First-principles data

- LiAl2PN4 in Pmn21, #31: r²SCAN+rVV10 volume per atom 10 Å³/atom
- Ca2PtSi in Cmcm, #63: r²SCAN volume per atom 22 Å³/atom
- LuAg6ScSb4S12 in R3: r²SCAN+rVV10 volume per atom 25 Å³/atom
- Sr2Th2FeIr5 in C2/m, #12: r²SCAN volume per atom 22 Å³/atom
- LaRu3Si2 in P6/mmm, #191: r²SCAN volume per atom 17 Å³/atom; vs experimental value: LaRu3Si2 (P63/m): volume = 16.55 Å³/atom (diffraction)
- Si2P2H7 in P-1: r²SCAN volume per atom 15 Å³/atom
- GaAl3O6 in R-3, #148: r²SCAN volume per atom 9 Å³/atom
- LiB5C27N4 in Pmm2: r²SCAN volume per atom 10 Å³/atom
- Cu6Te3S in R3c, #161: r²SCANh volume per atom 19 Å³/atom
- Cs2C9 in P6/mmm, #191: r²SCAN+rVV10 volume per atom 13 Å³/atom
- GdIn7Se20 in P1, #1: r²SCAN+rVV10 volume per atom 29 Å³/atom
- GaGe2As in I-42d, #122: r²SCAN+rVV10 volume per atom 23 Å³/atom
- Ca15CuO16 in I-4m2: r²SCAN0 volume per atom 13 Å³/atom
- Yb3LuNiCu3Sn4 in Pmc21: r²SCAN volume per atom 21 Å³/atom
- CuTe in P3m1, #156: r²SCAN+rVV10 volume per atom 23 Å³/atom; vs experimental value: CuTe (Pmmn): volume = 22.45 Å³/atom (diffraction)
- CuMg4O5 in P21/m, #11: r²SCAN+U volume per atom 9 Å³/atom
- CsZr2(AsO4)3 in P213: r²SCAN volume per atom 17 Å³/atom
- Sc4AlN3 in P63/mmc, #194: r²SCAN volume per atom 14 Å³/atom
- LuWO5 in C2/c: r²SCAN+U volume per atom 18 Å³/atom
- Mn2CoGa in Imm2, #44: r²SCAN volume per atom 13 Å³/atom
- NiBi in Cmcm, #63: LDA volume per atom 18 Å³/atom
- BaPd5 in P6/mmm, #191: r²SCAN volume per atom 19 Å³/atom
- Sc2FeIr in Fm-3m, #225: r²SCAN volume per atom 17 Å³/atom
- Ga3AlSbAs3 in Pmm2, #25: HSE06 volume per atom 24 Å³/atom
- CuCo4Pd2Te12 in C2/m: r²SCAN+rVV10 volume per atom 22 Å³/atom
- CsCu2VS4 in P2221, #17: r²SCAN+rVV10 volume per atom 26 Å³/atom
- CsAgHfSe3 in Cmcm, #63: r²SCAN+rVV10 volume per atom 27 Å³/atom
- Fe2PdCu in P4mm, #99: r²SCAN volume per atom 13 Å³/atom
- AlWO4 in C2/m, #12: r²SCAN+rVV10 volume per atom 10 Å³/atom; vs experimental value: volume = 9.78 Å³/atom (diffraction)
- Cr2NbO6 in P42/mnm, #136: r²SCAN volume per atom 10 Å³/atom
- Cu6SnWS8 in P-4m2, #115: r²SCAN volume per atom 19 Å³/atom
- Mg3Sb2 in P-3m1, no spin: r²SCAN+rVV10 volume per atom 26 Å³/atom; vs experimental value: Mg3Sb2 (P-3m1): volume = 26.18 Å³/atom (diffraction)